Calculated properties

- CuAl2Se3I [Cm], at 2 GPa: r²SCAN total (electronic + ionic) dielectric constant 7.7
- GaSbO$_{4}$ (gallium antimonate) [F$\bar{4}$3m]: r²SCAN+D3(BJ) total (electronic + ionic) dielectric constant 5.5
- β-magnesium pyrovanadate: r²SCAN total (electronic + ionic) dielectric constant 11.8 [experimental value: static permittivity 10.5 (polycrystal, microwave dielectric measurement)]
- AuNa$_{4}$IBrCl [P2/m], uniaxial [001] strain of +1.6%, laterally clamped: r²SCAN total (electronic + ionic) dielectric constant 7.4
- ScSr$_{2}$SbO$_{6}$ [R$\bar{3}$]: PBEsol total (electronic + ionic) dielectric constant 24.5 [experimental value: ScSr2SbO6 (tetragonal): static permittivity 12.5 (at 1 MHz)]
- Al4PAs2Sb [Pmm2]: PBEsol (remark: doubtful) total (electronic + ionic) dielectric constant 12.0
- ordered MgS$_{0.8}$Te$_{0.2}$ [I$\bar{4}$m2], +2% (001) biaxial strain: SG4 total (electronic + ionic) dielectric constant 7.3
- Cu$_{2}$SrSiS$_{3}$Se [P1]: PBEsol total (electronic + ionic) dielectric constant 12.6